Simulation summary

According to DFT-PBE, tetragonal Pd$_3$CoN [No. 123] has a density of states within about 0.4 eV of the Fermi energy of 1.165 states/eV per atom, a spin polarization near the Fermi level of -27.39 % and a largest atomic spin magnetic moment of 1.224 μ_B.
According to MACE-MPA-0 (machine-learned potential), rhombohedral AlGaN$_2$ [No. 166] has a V/N of 9.1 Å³/atom.
According to DFT-PBEsol, the Se$_\text{P}$ defect (site 1 of 4) in rhombohedral SnCu$_4$P$_{10}$ [No. 160] (1 out of 20) has a ΔE$_{sub}$ of 0.76 eV.
According to PW91, a monoclinic BaPSe$_3$(010) slab [No. 14] (4.1 Å slab) (remark: doubtful: it includes the strain energy of another functional's geometry) has a surface formation energy of 0.37 J/m2.
According to r2SCAN+SOC, the (11-20) surface of AuPdSn2 [P-3m1] (6.3 Å film) has a density of states within about 0.2 eV of the Fermi energy of 0.470 states/eV per atom.
At the PBE+D3(BJ) level, an isolated sheet of rhombohedral CdCl$_2$ (cadmium dichloride) [No. 166] (2-layer slab) shows a valence band maximum below the vacuum level of 7.96 eV.
At the DFT-PBEsol level, a tetragonal InAlTl$_2$Se$_4$(100) slab [No. 121] (8.0 Å slab) shows a computed VBM–CBM gap of 0.96 eV.
Experiment gives bulk PdTe2 (P-3m1) a band gap of 0 eV (a metal, no gap). According to DFT-PBE, a 1T-palladium ditelluride(10$\bar{1}$0) slab (14.2 Å slab) has a computed VBM–CBM gap of 0.00 eV.